Computed values

* inverse perovskite Ti₃AlN: PBEsol electronic density of states near the Fermi level (within about 0.4 eV) 0.984 states/eV per atom, max. Γ phonon freq. (computed cell) 655.4 cm⁻¹
* CuAu-I-type PtMn, biaxially strained by +0.75% in the (110) plane: SCAN calculated electronic band gap 0.00 eV; vs experimental value: unstrained PtMn (P4/mmm): band gap 0 eV (metallic, no gap)
* MgMo2Si2 (space group P4/mbm): PBEsol elastic constant C33 348.3 GPa, elastic constant C44 124.6 GPa, Hill-averaged Poisson ratio 0.242, vL (polycrystal) 7.305 km/s, shear sound speed (polycrystalline) 4.262 km/s, Debye temperature (elastic) 578.8 K
* indium aluminum gallium sulfide In₂AlGaS₄ (space group P1): LDA V/N 22.3 Å^3/atom
* magnesium cadmium mercury sulfide Mg₂Cd₂HgS₅ (space group Imm2): MACE-MPA-0 (machine-learned potential) K0 52 GPa
* Mo3S5Te (space group P3m1): optB88-vdW E_form -0.70 eV atom⁻¹
* SrAg2P4 (space group I4/mmm): LDA electronic density of states near the Fermi level (within about 0.2 eV) 0.368 states/eV per atom
* Nb-W-Mo compound Nb₄W₃Mo₂ (space group P-3m1): r2SCAN+SOC electronic density of states near the Fermi level (within about 0.2 eV) 0.517 states/eV per atom
* In3Al3P2Sb4 (space group P3m1): r2SCAN density ρ 4.638 g/cm3, average nearest-neighbor distance ⟨dNN⟩ 2.591 Å, lattice constant a 4.335 Å, lattice parameter c 21.43 Å, In-site bond length averaged over the 4 nearest neighbours 2.687 Å
* Cs2MgPbS4 (space group I-42m): MS-B86bl E_form -0.87 eV atom⁻¹
* lanthanum indium aluminum nitride LaInAl₂N₄ (space group I-4): r2SCAN G_Hill 48.15 GPa, Young's modulus E in the Hill approximation 129.4 GPa, elastic constant C11 244.1 GPa, elastic constant C12 112.4 GPa, elastic constant C13 135.5 GPa
* ruthenium platinum gallium germanide RuPtGaGe (space group F-43m): HSE06 (remark: doubtful: it includes the strain energy of another functional's geometry) E_form -0.31 eV atom⁻¹
* W-Ru-Ni compound WRuNi₂ (space group I4/mmm): HISS electronic density of states near the Fermi level (within about 0.2 eV) 0.639 states/eV per atom, G_Hill 127.0 GPa, Young's modulus E in the Hill approximation 335.2 GPa, energy relative to the I-4m2 phase 66.58 meV/atom, Hill-averaged Poisson ratio 0.320, vL (polycrystal) 5.914 km/s
* Y₄Sb₃As (space group Pm-3m): r2SCAN E_form -1.48 eV atom⁻¹
* Na₂HfTeO₆ (space group R-3): MS1 V/N 11.9 Å^3/atom
* BaMgSe2 (space group P4/mmm): PBEsol max. Γ phonon freq. (computed cell) 190.3 cm⁻¹
* Hf3CN2 (space group Immm): LDA calculated electronic band gap 0.00 eV
* lanthanum tin germanide La₄SnGe₃ (space group Cm), -3% biaxial strain in (010), no Poisson relaxation: WC electronic density of states near the Fermi level (within about 0.2 eV) 0.892 states/eV per atom
* CsIO3 (space group R3m): r2SCAN lowest optical phonon frequency at Γ (imaginary shown as negative) 80.72 cm⁻¹, orientation-averaged phonon thermal conductivity at 300 K 1.127 W/(m·K), phonon thermal conductivity κph in the plane normal to c at 300 K 1.175 W/(m·K), κL along the c axis at 300 K 1.033 W/(m·K), κl,avg (300 K, no isotope scattering) 1.130 W/(m·K)
* V-Cr-Fe compound V₄CrFe (space group P4/mmm): HSE06 E_form 0.18 eV atom⁻¹
* Ba-Sc-Al compound BaScAl (space group I4/mmm): PET-OMAD-S (machine-learned potential) lowest optical phonon frequency at Γ (imaginary shown as negative) 69.80 cm⁻¹
* Ti-Nb-Mo-Ga compound Ti₃NbMoGa₃ (space group P4mm): r2SCAN V/N 16.1 Å^3/atom
* Ti4ZnPt (space group Cmmm): PBEsol+DMFT largest long-lived d-shell local moment in the paramagnetic state 0.119 Bohr magnetons, maximum equal-time d-shell moment 1.663 Bohr magnetons, effective mass enhancement 1.152
* CuAu-type NbIr, -1.5% axial strain in the [100] direction: r2SCAN (remark: without LO-TO splitting) ω_max(Γ) 208 cm⁻¹